First-principles data

formula  space group  case  method  remark  result  lab value
alpha-cristobalite GeO2  -  -  GGA-PBEsol  -  effective mass of electrons 0.45 m₀  -
hcp Cu  P63/mmc, #194  -  GGA-PBE  -  cell volume per atom 12.0 Å³ per atom  Cu (Fm-3m): volume = 11.81 Å³/atom (diffraction)
alpha-PbO2-type SnO2  -  -  mBJ  -  calculated band gap 2.47 eV  SnO2 (Pbcn): band gap = 3.74 eV (film, optical transmission)
CaNb2O6  P42/mnm, #136  -1.2% (001) biaxial strain  r2SCAN meta-GGA  doubtful  effective mass of electrons 1.24 m₀  -
ordered In0.25Ga0.75Se0.5S0.5  P3m1, #156  +2.4% (10-10) biaxial strain  PBE+D3(BJ)  -  directional harmonic mean hole mass ⟨1/mh*⟩⁻¹ 0.293 m₀; E_strain 4.894 meV per atom; average in-plane stress (tensile positive) 1.400 GPa  -
wurtzite BeSe  P63mc  -  DFT-LDA  -  calculated direct band gap 4.782 eV  BeSe (zincblende, F-43m): smallest direct gap = 5.5 eV (direct gap at zone centre)
Ba6In5N  R-3c, #167  -1.2% (11-20) biaxial strain  GGA-PBE  -  cell volume per atom 36.4 Å³ per atom  unstrained Ba6In5N (R-3c): volume = 35.98 Å³/atom (293 K, diffraction)
Ag  -  -  r2SCAN meta-GGA  -  cell volume per atom 17.3 Å³ per atom  volume = 16.87 Å³/atom (diffraction)
PtNi3GeSi3  Pm, #6  -1% (010) biaxial strain  GGA-PBE  -  calculated band gap 0.00 eV  -
ordered In0.25Ga0.75Se  P3m1, #156  -  PBE+D4  -  effective mass of electrons 0.10 m₀  -
ordered In0.5Ga0.5S  P63mc, #186  with the lattice vectors of InGaSe2  SevenNet-l3i5+D3(BJ) (machine-learned potential)  without LO-TO splitting  highest-frequency Γ mode without LO–TO splitting 284 1/cm  -
ordered Hf0.5Zr0.5SSe  -  ultrathin sheet, biaxial in-plane strain ε = +2%  HSE03  -  calculated direct band gap 1.525 eV  -